{"compound": "SiO2", "space_group": "Pna21", "method": "PBE", "volume [A^3/atom]": 15.4, "measured": "SiO2 (P3121): volume = 12.58 Å³/atom (diffraction)"}
{"compound": "yttrium nickel borocarbide", "space_group": "Fmmm", "method": "r2SCAN", "density of states within about 0.4 eV of the Fermi energy [states/eV per atom]": 0.411}
{"compound": "4H-germanium", "space_group": "P63/mmc", "system": "substitutional Ga dopant (GaGe) (site 2 of 2), dopant: Ga, 12.5%", "method": "PBE", "a-axis length [Å]": 4.057, "unit-cell parameter c [Å]": 13.51, "average nearest-neighbor distance at the 4-coordinate dopant site [Å]": 2.517, "change in average atomic volume [%]": 0.385}
{"compound": "GeSiCSn", "space_group": "P3m1", "method": "PBE+D3(BJ)", "density of states within about 0.4 eV of the Fermi energy [states/eV per atom]": 0.062}
{"compound": "tantalum niobium oxide (TaNbO5)", "space_group": "Pm", "system": "neutral O vacancy (VO) (site 3 of 5), 28-atom host supercell", "method": "HSE06@PBE", "theoretical maximum bandgap in the neighbourhood of the Fermi energy [eV]": 2.566, "theoretical highest occupied to lowest unoccupied eigenvalue gap [eV]": 1.128}
{"compound": "TaNbV2O10", "space_group": "Pm", "method": "r2SCAN", "remark": "doubtful", "electron effective mass [m_e]": 1.49}
{"compound": "iridium palladium silicide (IrPdSi2)", "space_group": "Pmn21", "system": "(100) face, 3.5 Å thick film", "method": "LDA", "density of states within about 0.4 eV of the Fermi energy [states/eV per atom]": 0.580}
{"compound": "indium gallium carbide (InGa3C3)", "space_group": "P-6m2", "method": "PBEsol", "E_form [eV per atom]": 0.72}
{"compound": "AlGaN2", "space_group": "R-3m", "system": "(10-10) surface, 5.1 Å film", "method": "HSE03", "E_vac − E_VBM [eV]": 4.15}
{"compound": "TiSnSe4", "space_group": "P3m1", "system": "neutral Sn vacancy, 24-atom cell, from the pure elements", "method": "PBE+D3(BJ)", "E_form [eV]": 2.60}
{"compound": "chromium nitride", "space_group": "P-6m2", "method": "vdW-DF-C09", "density of states within about 0.2 eV of the Fermi energy [states/eV per atom]": 0.694, "mean carrier speed at the Fermi energy [10⁵ m/s]": 3.384}
{"compound": "Hf2TiSiO8", "space_group": "I-4m2", "method": "PBEsol", "highest phonon frequency at q = 0 for the cell used in the calculation [cm-1]": 962.3, "ΔH_mix relative to HfSiO4 (I41/amd) and HfTiO4 (I41/amd) [meV atom⁻¹]": 9.638}
{"compound": "(110) TeSe surface", "space_group": "P4/mmm", "system": "17.2 Å thick film", "method": "PW91", "theoretical band gap [eV]": 0.00, "measured": "bulk Se0.5Te0.5 (alloy, P3121): optical gap = 0.75 eV (approximate, nominal composition, optical absorption)"}
{"compound": "tungsten molybdenum silicide (W2MoSi6)", "space_group": "C222", "system": "(001) face, 6.6 Å thick film", "method": "PBE", "remark": "doubtful: it includes the strain energy of another functional's geometry", "E_surf [J m-2]": 2.10}
{"compound": "Ru-Rh-Co compound Ru2Rh3Co3", "space_group": "P3m1", "method": "PET-OMat-S (machine-learned potential)", "elastic stiffness c44 [GPa]": 97.21, "Poisson's ratio νH in the Hill approximation": 0.241}
{"compound": "CsRbSb2O6", "space_group": "Fm-3m", "system": "Sr at the Rb position (SrRb), on 1 of 4 sublattice sites", "method": "PET-OMat-S (machine-learned potential)", "ΔE_sub [eV]": -4.82}
{"compound": "Cu2GaAlO4", "space_group": "Pnnm", "system": "(001) surface, 4.4 Å film", "method": "LAK", "remark": "doubtful: it includes the strain energy of another functional's geometry", "E_surf [J m-2]": 1.35}
{"compound": "Ge3C", "space_group": "P63mc", "method": "MACE-MPA-0 (machine-learned potential)", "volume [A^3/atom]": 16.9}
{"compound": "Hf6ZrTiC2N6", "space_group": "Pm", "system": "neutral C vacancy (VC) (site 1 of 2), 32-site supercell, all Δμ = 0 relative to the elemental phases", "method": "PBE", "E_form [eV]": 1.98}
{"compound": "Sr-Ca-In-Bi compound Sr7CaIn2Bi2", "space_group": "Fmm2", "method": "PET-OMat-S (machine-learned potential)", "E_form [eV per atom]": -0.50}
{"compound": "Bi3SbTe6", "space_group": "Pm", "system": "2D sheet, layer number N = 1", "method": "r²SCAN+D3(BJ)", "E_vac − E_CBM [eV]": 4.27}
{"compound": "Sb8TeS11", "system": "2D sheet", "method": "LDA", "remark": "doubtful", "E_vac − E_CBM [eV]": 4.46}
{"compound": "tungsten molybdenum nitride (WMoN2)", "space_group": "Pmm2", "system": "neutral N vacancy (VN) (next to 4 Mo and 2 W), 32-atom host supercell", "method": "PBE", "density of states within about 0.4 eV of the Fermi energy [states/eV per atom]": 0.466}
{"compound": "hafnium nickel antimonide (HfNi2Sb)", "space_group": "P63/mmc", "system": "Nb at the Hf position (NbHf), dopant: Nb, 12.5%", "method": "r2SCAN", "a-axis length [Å]": 4.170, "unit-cell parameter c [Å]": 8.189, "average nearest-neighbor distance at the 14-coordinate dopant site [Å]": 2.906, "change in average atomic volume [%]": -0.568}
{"compound": "Ni-Cu-Al compound NiCuAl2", "space_group": "P4/mmm", "system": "(110) face, 4.1 Å thick film", "method": "PBE", "E_vac − EF [eV]": 4.62}
{"compound": "P2SeS2", "space_group": "Cm", "method": "r²SCAN+D4", "volume [A^3/atom]": 21.0}
{"compound": "cesium iodate", "space_group": "R3m", "system": "neutral I self-interstitial (I_{i}), 35-atom host supercell", "method": "r2SCAN", "net μ_spin per cell [μ_B]": 1, "largest local magnetic moment (spin contribution) [μ_B]": 0.352}
{"compound": "titanium indium aluminum carbide (Ti6InAlC2)", "space_group": "P4/mmm", "system": "neutral Ti vacancy (VTi) (site 3 of 3), 30-atom host supercell", "method": "PBEsol", "mean radial shift ⟨Δr⟩ of the defect's first neighbours (negative if inward) [Å]": -0.062, "maximum displacement of a host atom from its unrelaxed position [Å]": 0.072}
{"compound": "GeSiO4", "space_group": "Pmn21", "method": "PBE", "theoretical minimum direct energy gap [eV]": 2.929}
{"compound": "antifluorite Rb2Se", "space_group": "Fm-3m", "system": "(110) surface, 23.0 Å film", "method": "r²SCAN+D3(BJ)-ATM", "E_vac − E_VBM [eV]": 3.49}
{"compound": "Si2CGe", "space_group": "R3m", "system": "neutral C-on-Ge antisite, 28-atom cell, from the pure elements", "method": "PBE+D3", "E_form [eV]": -0.75}
{"compound": "β-molybdenum diboride", "space_group": "R-3m", "method": "BLYP", "density of states within about 0.4 eV of the Fermi energy [states/eV per atom]": 0.293}